Calculated properties

We ran r2SCAN on Au1 Mg2 Zn1 [P2₁/m] and found that its volume is 18.0 Å³ per atom.

We ran r2SCAN on Ge2 Sc5 [C2/c] and found that its volume is 21.8 Å³ per atom.

When Sr3Ni6Sb4As2 [Immm] is calculated with r2SCAN, the volume is 20.0 Å³ per atom.

When Al2 Re1 [Fddd] is calculated with r2SCAN, the volume is 14.3 Å³ per atom.

We ran LDA on Hf2B3 [Cmcm] and found that its volume is 10.6 Å³ per atom.

We ran r²SCAN+rVV10 on Bi4 Mg1 Te7 [P-3m1] and found that its volume is 33.6 Å³ per atom.

We ran r²SCAN+rVV10 on hexagonal NiSe [P6₃/mmc] and found that its volume is 15.9 Å³ per atom. When NiSe (P63/mmc) is measured, the volume is 15.55 Å³/atom (diffraction).

When As2 S3 [Pnma] is calculated with HSE06+D3, the volume is 20.3 Å³ per atom. Experiment gives As2 S3 (P21/c) a volume of 23.14 Å³/atom (diffraction).